We ran our DFT code (PBEsol) on WS2: monolayer WS2 with 4 O added and 1 S removed, structure 36c43d and found that its energy relative to the starting structure is -1.00 eV.
When the (0001) surface plane of Ca2 Pb3 Y3 [P63/mcm] is calculated with GGA-PBE, the work function φ is 2.98 eV.
We ran r²SCAN on CuKrI [P4/nmm] and found that its ε∞ is 3.37.
When 3R-AgInO2 is calculated with HSE, the computed E_gap is 1.56 eV. In experiments on it, the band gap is 2.0 eV.
When I-Cu2WSe4 is calculated with vdW-DF-cx, the computed offset of the lowest direct gap above the band gap Eg in a free-standing single layer is 0.31 eV, the isolated-layer ionization energy IE (work function if metallic) is 5.24 eV, the vacuum level difference across the freestanding monolayer is 0.00 eV, the computed band gap shift of the free-standing single layer relative to the bulk is 0.09 eV and the net magnetic moment per unit area of a freestanding monolayer is 0 μB per nm².
We ran GGA-PBE on gamma′-Ni3Al [Pm-3m] (non-spin-polarized) and found that its ρ is 7.44 g/cc, its cohesive energy is 4.85 eV atom⁻¹ and its total density of states (TDOS) at EF is 1.42 per eV per atom. In experiments on Ni3Al (L1_2, Pm-3m), the cohesive energy is 4.62 eV per atom. In experiments on Ni3Al (Pm-3m), the density is 7.5 g/cm³.
We ran B3LYP-D3(BJ) energies with OrbMol vibrations in transition-state theory and a hole-coating simulation on N,N-dimethyltrimethylsilylamine at a temperature of 380 °C and found that its log10(coated area/total area) for the slower surface is -6.25.
We ran our DFT code (LDA) on Br/OCH3/OH-terminated Si(111) (θ = 1/3 each, ε = −1.5%) and found that its grafting reaction energy is -0.707 eV per site, its ionisation potential is 4.74 eV and its χ is 4.40 eV.
We ran r²SCAN+rVV10 on I2 Pb1 Te1 [P21/m] and found that its net magnetic moment μ is 0.00 Bohr magnetons per atom.
We ran r²SCAN+rVV10 on Ag3 B1 O3 [R32] and found that its ρ is 6.97 g/cc, its E_compound − E_competing phases is 62 meV atom⁻¹, its cohesive energy is 4.46 eV atom⁻¹ and its total density of states (TDOS) at EF is 0.17 per eV per atom.
We ran r²SCAN on As1 La2 Os1 Si1 [P4/nmm] and found that its ΔHf is -1.14 eV atom⁻¹.
When F10 Pb4 Zn1 [Fmm2] is calculated with r²SCAN, the ΔHf is -2.56 eV atom⁻¹.
We ran r²SCAN on P1 Pd8 [P4/nmm] and found that its ρ is 10.89 g/cc, its E_compound − E_competing phases is 14 meV atom⁻¹, its cohesive energy is 4.26 eV atom⁻¹ and its total density of states (TDOS) at EF is 0.85 per eV per atom.
We ran r²SCAN on B1 F5 Hg1 [C2/c] and found that its ρ is 4.88 g/cc, its E_compound − E_competing phases is 4 meV atom⁻¹ and its cohesive energy is 4.02 eV atom⁻¹.
We ran r²SCAN on BaPt2As2 [P4/nmm] and found that its ρ is 10.68 g/cc, its E_compound − E_competing phases is 70 meV atom⁻¹, its cohesive energy is 4.66 eV atom⁻¹ and its total density of states (TDOS) at EF is 0.61 per eV per atom.
We ran VASP (PBE) on the Si(111) surface with 2/3 ML F and 1/3 ML SiH3 (remark: counted from the hydrogen-terminated face) and found that its change in surface stress (Δf) is -0.131 N/m.
We ran r²SCAN+rVV10 on half-Heusler VRuSb and found that its ΔHf is -0.31 eV atom⁻¹.
When HfNI [R-3m] is calculated with r²SCAN+rVV10, the ΔHf is -1.64 eV atom⁻¹.
We ran DD-RSH-CAM with spin-orbit coupling on As1 Ba2 N1 Zn1 [P21/m] and found that its computed Eg^dir − Eg (DD-RSH-CAM) is 0.05 eV.
When Ag1 Ca3 Ni8 [R3m] is calculated with r²SCAN, the ρ is 6.69 g/cc, the E_compound − E_competing phases is 56 meV atom⁻¹, the cohesive energy is 3.94 eV atom⁻¹ and the total density of states (TDOS) at EF is 0.67 per eV per atom.
We ran GGA-PBE on Al8 Ni4 Sc1 [I4/mmm] and found that its net magnetic moment μ is 0.00 Bohr magnetons per atom.
We ran our DFT code (LDA) on the (001) surface of C-containing Si at −2% strain and a relative Bi chemical potential of −0.35 eV and found that its surface formation energy is 1.04 J/m², its average surface stress is -1.01 N/m, its distance from a phase boundary is 0.30 eV and its ΔE_seg is 0.333 eV.
When Ba1 F3 Rb1 [Pnma] is calculated with r²SCAN, the net magnetic moment μ is 0.00 Bohr magnetons per atom.
We ran RPBE on the (10-10) surface of LaPd2Al3 [P6/mmm] and found that its final-state energy EFS for CH4 dissociation (adjacent fragments, RPBE) is 0.07 eV.
We ran r²SCAN on the (110) surface plane of B2 ScPt [Pm-3m] and found that its surface energy per unit area is 1.27 J/m².
When the (10-13) surface plane of Ce1 H1 P1 [P63/mmc] is calculated with r²SCAN+rVV10 (remark: may be polar), the surface energy per unit area is 1.44 J/m².
We ran r²SCAN on TiCuHg2 [Fm-3m] (no spin) and found that its ρ is 12.40 g/cc, its cohesive energy is 2.30 eV atom⁻¹ and its total density of states (TDOS) at EF is 0.536 per eV per atom.
We ran GGA-PBE on La1 Ni2 P2 [I4/mmm] and found that its volume is 15.6 Å³/atom. Experiment gives it a volume of 15.47 Å³/atom (diffraction).
When Dy1 Ru2 Si2 [I4/mmm] is calculated with r²SCAN, the ΔHf is -0.98 eV atom⁻¹.
When the (10-12) surface plane of Au5 Cs1 Sn4 [P-3m1] is calculated with GGA-PBE, the surface energy per unit area is 0.18 J/m².
When Cu2HfI6 [P-3] is calculated with rev-vdW-DF2, the ρ is 5.81 g/cc and the E_compound − E_competing phases is 49 meV atom⁻¹.
We ran DD-r²SCANH with spin-orbit coupling on BiICl2 [C2/m] and found that its computed E_gap is 2.87 eV.